Simulation summary

We ran PET-OMAD-S (machine-learned potential) on In2Ga2PSb3 (#156) (at 4 GPa) and found that its volume is 27 Å³/atom.

We ran HSEsol on Ta2HfC (#194) (at 15 GPa) and found that its volume is 15 Å³/atom.

Experiment gives unstrained Cu2GeSe3 (Cc) a volume of 21.48 Å³/atom (293 K, diffraction). When Cu2GeSe3 (#36) (-1% biaxial strain in the (010) plane) is calculated with GGA-PBEsol, the volume is 21 Å³/atom.

When ordered Cd0.4Hg0.6S (#160) is calculated with HSE, the volume is 26 Å³/atom.